Simulation summary

PBEsol run on Ta2Nb3N5 in P-6m2, +1.2% biaxial strain in the (0001) plane finished: atomic volume = 10.9 A^3/atom
MACE-MPA-0 (machine-learned potential) run on FeGeSSe in Pmc21 (remark: not the ground state) finished: atomic volume = 19.6 A^3/atom
Stillinger-Weber (force field) run on Hg4Se3S in P-43m, -2.4% biaxial strain in the (001) plane finished: atomic volume = 26.8 A^3/atom
PBE run on Fe2Si5 in P4/mmm, +3% biaxial strain in the (001) plane finished: atomic volume = 13.9 A^3/atom
PBEsol run on HfGeO4 in P21/c finished: atomic volume = 11.0 A^3/atom [experimental value: HfGeO4 (I41/a): volume 10.34 Å³/atom (diffraction)]
PBE run on ordered AlSb0.75As0.25 in No. 38, under biaxial strain of +1.6% in the (001) plane finished: atomic volume = 29.0 A^3/atom
PBE+D3 run on In3P2Sb in No. 156 finished: atomic volume = 28.7 A^3/atom
PBE run on tetragonal dimolybdenum nitride, under biaxial strain of +1% in the (110) plane finished: atomic volume = 12.2 A^3/atom [experimental value: unstrained Mo2N (I41/amd): volume 11.76 Å³/atom (diffraction)]
PBE run on MnFeCo3Ni3 in No. 115 finished: atomic volume = 11.2 A^3/atom
Stillinger-Weber (force field) run on Cd5HgSe3Te3 in No. 8, +1% strain applied along the [100] axis finished: atomic volume = 30.9 A^3/atom
PBE run on Ta2VCN2 in No. 38 finished: atomic volume = 11.2 A^3/atom
LDA run on zinc thioindate (ZnIn2S4) in No. 227, -0.8% strain applied along the [111] axis finished: atomic volume = 20.6 A^3/atom [experimental value: unstrained ZnIn2S4 (Fd-3m): volume 21.21 Å³/atom (diffraction)]
PBEsol run on body-centered cubic metallic silver finished: atomic volume = 17.0 A^3/atom [experimental value: Ag (Fm-3m): volume 17.05 Å³/atom (293 K, diffraction)]
PBEsol run on perovskite potassium trifluorocobaltate(II) in No. 221 finished: atomic volume = 13.0 A^3/atom [experimental value: volume 13.49 Å³/atom (diffraction)]
SevenNet-l3i5 (machine-learned potential) run on Pt3NiSi4 in No. 26, under biaxial strain of +1.5% in the (001) plane finished: atomic volume = 14.8 A^3/atom
PBEsol run on ordered CGe1.5Si1.5 in No. 8 finished: atomic volume = 15.7 A^3/atom
PBE run on W2CoNi in No. 47 finished: atomic volume = 13.3 A^3/atom
PET-OMAD-S (machine-learned potential) run on YScAuGa in No. 131 finished: atomic volume = 20.5 A^3/atom
MACE-MPA-0 (machine-learned potential) run on cubic SrHfO3 in Pm-3m finished: atomic volume = 14.2 A^3/atom
PBE run on ordered Cd0.5Mg0.5S0.5Se0.5 in No. 156, +0.5% strain applied along the [1-100] axis finished: atomic volume = 26.3 A^3/atom
PBEsol run on TaHg2 in No. 65 finished: atomic volume = 19.4 A^3/atom
PBEsol run on ordered Hf0.6Zr0.4N in No. 166, -2% strain applied along the [1-100] axis finished: atomic volume = 11.4 A^3/atom
PBE run on ordered Sn0.2Ge0.8 in No. 160 finished: atomic volume = 26.3 A^3/atom
rev-vdW-DF2 run on PdMoTe4 in No. 164 finished: atomic volume = 25.5 A^3/atom